Q: What does DFT (PBEsol) give for tetragonal Zr2Ag (I4/mmm)?
A: The formation energy is -0.12 eV/atom.

Q: What does r2SCAN+rVV10 give for a 2D sheet of monoclinic Hf2Sn2S3Se5 (Cm) (2 layers thick) (remark: doubtful)?
A: The ionization potential (IP) is 6.32 eV.

Q: What does DFT (PBEsol) give for the (0001) surface of Cu3Sn (P63/mmc) (8.5 Å film) (remark: doubtful)?
A: The work function φ is 4.61 eV.

Q: What does PET-OMat-S (machine-learned potential) give for orthorhombic Ni2GeSi (Pmm2)?
A: The formation energy is -0.30 eV/atom.

Task: estimate the HSE06@PBE result for substitutional Sr on the Ba site in cubic barium fluoride (Fm-3m) (on 1 of 8 sublattice sites).
Answer: theoretical maximum bandgap in the neighbourhood of the Fermi energy 8.674 eV and theoretical energy gap between occupied and unoccupied states 8.674 eV
In the lab, undoped BaF2 (Fm-3m) shows a band gap of 10.5 eV.

Task: estimate the DFT (PBEsol) result for monoclinic Zn4CdHgS6 (Pm).
Answer: density ρ 5.039 g/cm^3, mean distance to the closest neighbouring atom 2.354 Å, cell parameter a 6.785 Å, b lattice parameter 3.887 Å, lattice constant c 9.583 Å and lattice parameter β (conventional cell) 90.51 deg

Q: What does DFT (PBE) give for the (110) orthorhombic TiSnSe4 surface (Imma) (t_film = 7.8 Å)?
A: The EA is 5.40 eV.

Q: What does r2SCAN+D3(BJ) give for substitutional Si on the As site (6-fold site) in monoclinic arsenic trisulfide (C2/m) (on 1 of 12 sublattice sites)?
A: The cell parameter a is 13.25 Å, the b lattice parameter is 3.599 Å, the lattice constant c is 9.073 Å, the mean dopant-site bond length (CN = 6) is 2.327 Å and the change in cell volume per atom is -0.748 %.

Task: estimate the DFT (PBE) result for rhombohedral Fe4SnSi3 (R3).
Answer: magnetization M 0.51 μ_B/atom

Q: What does RPBE give for the (11-20) rhombohedral germanium monosulfide surface (R3m) (t_film = 3.8 Å)?
A: The EA is 3.74 eV.
When GeS (Pnma) is measured, the electron affinity is 4.11 eV (photoemission ionisation energy minus band gap).

Task: estimate the DFT (PBE) result for the (11-20) rhombohedral lithium bismuthate surface (R-3c) (t_film = 8.1 Å).
Answer: ionization potential (IP) 7.30 eV

Task: estimate the DFT-LDA result for the (100) surface of orthorhombic MgSiN2 (Pna21) (5.3 Å film).
Answer: ionization potential (IP) 5.12 eV

Task: estimate the DFT (PBEsol) result for the (110) orthorhombic ScTaGa2As2 surface (F222) (t_film = 6.6 Å).
Answer: surface formation energy 1.30 J/m2

Q: What does PET-MAD-S 1.6+D3(BJ) (machine-learned potential) give for monoclinic As2SeS2 (Cm)?
A: The formation energy is -0.17 eV/atom.

Task: estimate the DFT (PBEsol) result for a neutral vacant In site in cubic LiIn (Pm-3m) (calculated in a cell of 32 atoms).
Answer: D(E) averaged from about 0.4 eV below to about 0.4 eV above E_F 0.327 states/eV per atom

Q: What does r2SCAN+rVV10 give for a neutral vacant Te site (next to 3 Ta) in hexagonal TaMoTe4 (P-6m2) (24-atom supercell, referenced to the pure elements) (remark: doubtful: it includes the strain energy of another functional's geometry)?
A: The formation energy is 2.48 eV.